{"compound": "PdSnSb", "space_group": "#216", "method": "r2SCAN", "density of states within about 0.2 eV of the Fermi energy [states/eV per atom]": 0.546, "Fermi velocity averaged over the Fermi surface [10⁵ m/s]": 7.803}
{"compound": "La3YAl4S12", "space_group": "#6", "method": "MACE-MPA-0 (machine-learned potential)", "ΔEf [eV per atom]": -1.60}
{"compound": "Sr2PtCoSi2", "space_group": "#115", "method": "HSE06", "density of states within about 0.2 eV of the Fermi energy [states/eV per atom]": 0.267}
{"compound": "15R-zinc sulfide", "space_group": "#160", "system": "(0001) plane strained biaxially by +1.5%", "method": "r2SCAN", "remark": "without LO-TO splitting", "maximum zone-center phonon frequency (no LO-TO splitting) [1/cm]": 335, "measured": "unstrained ZnS (F-43m): highest zone-centre phonon = 276.9 cm⁻¹ (inelastic neutron scattering at room temperature)"}
{"compound": "AlGa3AsSb3", "space_group": "Pmm2", "method": "optB88-vdW", "ΔEf [eV per atom]": -0.21}
{"compound": "ordered In0.5Ga0.5S0.5Te0.25Se0.25", "space_group": "#6", "method": "PBEsol", "length of lattice vector a [Å]": 4.690, "unit-cell edge length b [Å]": 3.971, "lattice constant c [Å]": 10.43, "crystallographic density Dx [g cm⁻³]": 5.469, "nearest-neighbor distance averaged over all atoms [Å]": 2.452, "∠(a, c) of the conventional cell [deg]": 90.70}
{"compound": "GaIn2BAs4", "space_group": "#156", "method": "r2SCAN", "ΔEf [eV per atom]": -0.07}
{"compound": "Rb2TeS2", "space_group": "#36", "system": "(001) plane strained biaxially by +1%", "method": "r2SCAN", "remark": "without LO-TO splitting", "maximum zone-center phonon frequency (no LO-TO splitting) [1/cm]": 340}
{"compound": "SrMgAg2AlIn", "space_group": "#12", "method": "WC", "density of states within about 0.4 eV of the Fermi energy [states/eV per atom]": 0.409}
{"compound": "Pb2SnBr6", "space_group": "#166", "system": "under an applied pressure of 4 GPa", "method": "r2SCAN+rVV10", "calculated lowest direct bandgap [eV]": 2.208}
{"compound": "EuGe2-type CaSi2", "space_group": "P-3m1", "method": "PET-OMAD-S (machine-learned potential)", "remark": "without LO-TO splitting", "maximum zone-center phonon frequency (no LO-TO splitting) [1/cm]": 441, "measured": "CaSi2 (layered Zintl phase, R-3m): highest zone-centre phonon = 415 cm⁻¹ (powder, Raman spectroscopy)"}
{"compound": "BaPdO3", "space_group": "P6322", "method": "SG4", "remark": "doubtful", "electron effective mass m* [m0]": 1.91}
{"compound": "Mg4GaSn", "space_group": "#123", "method": "PET-MAD-S 1.6 (machine-learned potential)", "remark": "without LO-TO splitting", "maximum zone-center phonon frequency (no LO-TO splitting) [1/cm]": 266}
{"compound": "Sn3Si5Ge8", "space_group": "R3m", "method": "PET-OMAD-S (machine-learned potential)", "remark": "without LO-TO splitting", "maximum zone-center phonon frequency (no LO-TO splitting) [1/cm]": 379}
{"compound": "Rb2TlKH4", "space_group": "#65", "method": "LDA", "lowest Γ-point phonon frequency excluding acoustic modes (imaginary reported as negative) [1/cm]": -297.9}
{"compound": "CuAg2In", "space_group": "#139", "method": "MACE-MPA-0 (machine-learned potential)", "Hill shear modulus [GPa]": 13.57, "VRH-averaged elastic modulus E [GPa]": 38.57, "elastic stiffness c11 [GPa]": 91.42, "elastic stiffness c12 [GPa]": 89.58, "elastic stiffness c13 [GPa]": 68.60, "elastic stiffness c33 [GPa]": 95.96}
{"compound": "hexagonal zinc telluride", "space_group": "#186", "method": "LDA", "ΔEf [eV per atom]": -0.40, "measured": "ZnTe (F-43m): formation enthalpy = -28.1 kcal/mol, or -0.609 eV/atom (298 K)"}
{"compound": "ScYAl2N4", "space_group": "#10", "method": "PBEsol", "remark": "doubtful", "static dielectric constant ε0": 36.5}
{"compound": "Sr3AlO", "space_group": "#221", "method": "PBEsol", "cell volume per atom [Å³/atom]": 26.7}
{"compound": "delta-TaNO", "system": "(001) plane strained biaxially by +1.5%", "method": "r2SCAN", "cell volume per atom [Å³/atom]": 13.2, "measured": "unstrained TaNO (P21/c): volume = 10.66 Å³/atom (diffraction)"}
{"compound": "K2Na2Cd4BiAs3", "space_group": "#107", "method": "PET-OMat-S (machine-learned potential)", "S-wave velocity of the polycrystalline material [km/s]": 1.451, "ΘD (elastic) [K]": 157.7}
{"compound": "Ga5In3As8", "space_group": "P3m1", "method": "EV93", "calculated energy band gap [eV]": 0.31}
{"compound": "BaBe2P2", "space_group": "#139", "method": "MACE-MPA-0 (machine-learned potential)", "bulk modulus K [GPa]": 68}
{"compound": "WCo2", "space_group": "#227", "method": "PBEsol", "remark": "without LO-TO splitting", "maximum zone-center phonon frequency (no LO-TO splitting) [1/cm]": 431}